Simulation summary

When RbIBr2 (space group R-3m) (+1.2% uniaxial strain along [0001]) is calculated with HSE06 hybrid DFT, the calculated Eg is 3.03 eV.
When ordered PbS0.2Se0.8 (space group I4/m) is calculated with r2SCAN meta-GGA, the mean atomic volume is 28.9 Å³/atom.
We ran r2SCAN meta-GGA on CuV2O6 (space group P-1) (-1% uniaxial strain along [001]) and found that its largest local magnetic moment (spin contribution) is 0.661 μ_B, its strain energy is 0.263 meV/atom and its σ (uniaxial, tension positive) is -0.711 GPa. As measured, unstrained CuV2O6 (triclinic, P-1) has an ordered moment of 0.72 μB (for Cu, 0 K, powder neutron diffraction with NMR extrapolation).
We ran SevenNet-l3i5 (machine-learned potential) on V3Nb2 (space group R-3m) and found that its lowest zone-centre optic mode frequency (negative when imaginary) is 89.82 1/cm.